[DFT (PBEsol)] ordered AlP0.5As0.25Sb0.25 (Pmm2, no. 25), +3% uniaxial strain along [001] (remark: without LO-TO splitting): highest Γ-point phonon frequency = 393 1/cm
[DFT (PBE)] ordered Sn0.5Ge0.25Si0.25O2 (C2, no. 5), -0.5% biaxial strain in the (001) plane (remark: doubtful): hole conductivity effective mass (directional harmonic mean) = 4.029 m0
[DFT (PBE)] Ti3Ca2BaO9 (Cmmm, no. 65), on the lattice of BaSr2Ti3O9: calculated electronic band gap = 1.77 eV
[PW91] hexagonal Ag2O (P-3m1, no. 164), on the lattice of Ag2F: average DOS within approximately ±0.2 eV of the Fermi level = 0.845 states/eV per atom, Fermi-surface average of v_F = 2.478 10⁵ m/s
[PET-OMat-S (machine-learned potential)] Ru4GeSi3 (R3): K_0 = 187 GPa
[vdW-DF-C09] Ge2Pb3C3Sn2 (P3m1): mean atomic volume = 22.6 Å³ per atom
[DFT (PBE)] ordered Rb0.5K0.5LuS2 (C2/m, no. 12): mean atomic volume = 25.9 Å³ per atom
[r2SCAN+D3(BJ)] ordered TlGaS0.25Se1.75 (P3m1, no. 156): CBM effective mass = 0.08 m0
[PET-OMat-S (machine-learned potential)] CdCl2 (Pnnm, no. 58): mean atomic volume = 26.1 Å³ per atom [measured: CdCl2 (R-3m): volume 24.94 Å³/atom (diffraction)]
[DFT (PBE)] Zn3Cd3Se2Te4 (P3m1, no. 156): formation energy per atom = -0.49 eV per atom
[DFT (PBE)] ordered ZrGe0.5Si0.5O4 (Pmmm, no. 47): density ρ = 5.078 g cm⁻³, avg. NN distance r_NN = 1.956 Å, unit-cell edge length a = 3.052 Å, lattice parameter b = 6.621 Å, unit cell dimension c = 6.655 Å, mean Zr-site bond distance (CN = 6) = 2.058 Å
[PET-OMat-S (machine-learned potential)] ScHf2Zr (Pmm2): Voigt–Reuss–Hill shear modulus = 53.56 GPa, isotropic Young's modulus in the Voigt–Reuss–Hill (VRH) scheme = 133.7 GPa, Poisson's ratio from the Hill-averaged bulk and shear moduli = 0.248, longitudinal wave velocity of the polycrystalline aggregate = 4.228 km s⁻¹, S-wave velocity of the polycrystalline material = 2.448 km s⁻¹, elastic-constant Debye temperature T_D = 284.9 K
[r2SCAN+rVV10] graphite (C) (P6_3/mmc, no. 194), +1% biaxial strain in the (0001) plane, other dimensions held: lowest Γ-point phonon frequency excluding acoustic modes (imaginary reported as negative) = 46.96 1/cm
[vdW-DF-cx] ordered In0.5Ga0.5O (Cmmm, no. 65): average DOS within approximately ±0.2 eV of the Fermi level = 0.112 states/eV per atom
[MACE-MPA-0 (machine-learned potential)] Sc2AlN3 (P-3m1), +1% uniaxial strain along [1-100]: lowest Γ-point phonon frequency excluding acoustic modes (imaginary reported as negative) = 172.2 1/cm
[PBE+D3(BJ)] SnZrSSe3 (P3m1, no. 156): calculated electronic band gap = 0.37 eV